Calculated properties

compound	symmetry	system	lab value	theory	remark	result
(001) Mo₂Fe surface	Fmmm	slab thickness = 6.4 Å	-	DFT-PBE	-	mean nearest-neighbour distance 2.586 angstrom; slab thickness between the outermost nuclei 4.107 angstrom; minimum distance between any two atoms 2.586 angstrom
dhcp Ag	-	V_Ag[0] defect (site 2 of 2), 36 atoms per supercell, pure elements as reference	-	EAM (force field)	-	E_f 0.97 eV
orthorhombic PdS2	Pbca	sheet, 3 layers	-	DFT (LDA)	-	electron affinity χ 4.89 eV
(101) MoNi surface	P4/mmm	slab thickness = 12.8 Å	-	DFT-PBEsol	-	calculated E_g 0.00 eV
Nb8CN5	C222	-	-	DFT (LDA)	-	density 8.430 g cm⁻³; mean nearest-neighbour distance 2.139 angstrom; a 6.159 angstrom; cell parameter along the b axis 8.591 angstrom; c 6.144 angstrom; mean separation ⟨d⟩ between nitrogen and its 6 closest neighbors 2.169 angstrom
Fe₄Ni	-	(001) thin film, t ≈ 7 Å, outermost Fe atoms replaced with W	-	DFT-PBE	-	workfunction 4.87 eV
Al₂SeS	P6̄m2	-	-	PBE+D3(BJ)	-	a 3.636 angstrom; c 15.99 angstrom
δ-WN	P-6m2	neutral W vacancy, 36-atom cell, W-rich	-	SevenNet-0 (machine-learned potential)	-	E_f -0.61 eV
Mg₂CdZnS₄	I4̄2m	Mn_Zn defect, 1-in-4 doping, with +1.2% equibiaxial strain parallel to (001)	-	DFT (LDA)	doubtful: it includes the strain energy of another functional's geometry	ΔE_sub 1.02 eV
YAgSi	P-62m	(10-10) surface, 6.0 Å film	-	DFT-PBE	-	workfunction 2.57 eV
(100) In₂TeS surface	Pmn2₁	slab thickness = 8.4 Å	-	LAK	-	electron affinity χ 4.35 eV
(111) L12 Fe₃Ge surface	-	slab thickness = 4.2 Å	-	DFT (LDA)	-	net spin moment 1.82 μB per atom
CuPt-ordered InAlP2	R3m	(11-20) surface, 8.1 Å film	-	DFT-r2SCAN	-	ionization potential (IP) 5.79 eV
W3Ge2Si4	Fmm2	(010) surface, 20.6 Å film	-	DFT-PBEsol	-	workfunction 4.39 eV
ZrS₂	P3̄m1	two-dimensional crystal, N = 2 layers	ZrS2 (P-3m1): ionisation energy = 6.9 eV (single crystal, (001) face, photoemission threshold)	HSE06@PBE	-	ionization potential (IP) 6.92 eV
(0001) Ti₂O₃ surface	R3̄c	slab thickness = 9.2 Å	Ti2O3 (R-3c): work function = 3.9 eV (single crystal, (10-12) face, UHV cleaved)	DFT (LDA)	-	workfunction 3.45 eV
MgCaO₂	R3̄m	Oᵢ[0] defect, 28 atoms per supercell, pure elements as reference	-	DFT-PBE	doubtful: it includes the strain energy of another functional's geometry	E_f 1.94 eV
(010) Hf₄NbC₃N₂ surface	Imm2	slab thickness = 4.5 Å	-	DFT-r2SCAN	-	workfunction 2.58 eV
HgZn₃S₂Te₂	P1	-	-	MACE-MPA-0+D3(BJ) (machine-learned potential)	-	mean atomic volume 25.1 Å^3/atom
CaGaGeH	P3m1	-	-	LAK	-	calculated E_g 0.85 eV
K	-	(110) thin film, t ≈ 11 Å, outermost K atoms replaced with Cs	-	PBEsol+D3	-	density of states N(E) averaged over approximately E_F ± 0.2 eV 1.145 states/eV per atom
cubic ZrN	-	-	volume = 11.99 Å³/atom (diffraction)	DFT-r2SCAN	-	mean atomic volume 12.1 Å^3/atom
TiSb₂	-	(101) thin film, t ≈ 11 Å, outermost Sb atoms replaced with Al	-	DFT-PBEsol	-	density of states N(E) averaged over approximately E_F ± 0.2 eV 0.581 states/eV per atom
(001) bcc Cr surface	-	slab thickness = 10.0 Å	Cr (Im-3m): mean surface energy = 2.3 J/m² (solid at melting point)	PET-OMat-S (machine-learned potential)	-	surface formation energy 3.45 J/m^2
CoNi₃Si₄	-	(100) thin film, ≈8-Å-thick layer, indices in the ordered crystal's lattice basis	-	RPBE	-	calculated E_g 0.00 eV
(010) Hf₂ZrTi₂N₅ surface	Imm2	slab thickness = 4.4 Å	-	DFT-PBEsol	-	workfunction 2.86 eV
thortveitite-type In₂Ge₂O₇	-	-	band gap = 4.43 eV	DFT-PBEsol	-	calculated smallest valence-to-conduction band gap at the same k-point 1.986 eV
Sn₃S₄Se₂	Cm	two-dimensional crystal, N = 2 layers	-	PBE+D3(BJ)	doubtful	ionization potential (IP) 6.35 eV
Cd5HgS3Te2Se	Pm	-	-	DFT-PBE	-	mean atomic volume 30.0 Å^3/atom
Al	Fm-3m	-	plasma energy = 15.2 eV (from fit of measured dielectric function to free-electron model, optical), product of resistivity and mean free path = 7.6 10⁻¹⁶ Ω m² (single crystal, by Fuchs' model, residual resistivity against thickness)	DFT-PBEsol	-	density of states N(E) averaged over approximately E_F ± 0.4 eV 0.408 states/eV per atom; ħω_p (directional average) 12.45 eV; (ρλ)_avg over directions 5.024 10⁻¹⁶ Ω m²
CrSiTe₃	R3̄	-	ordered moment = 2.86 μB (layered rhombohedral, single crystal, for Cr, 2 K, dc magnetization)	rev-vdW-DF2+U	-	maximum site-projected spin moment 3.548 μ_B
normal spinel Mg₂SnO₄	-	-	-	rigid-ion Morse (force field)	-	bulk modulus B 148 GPa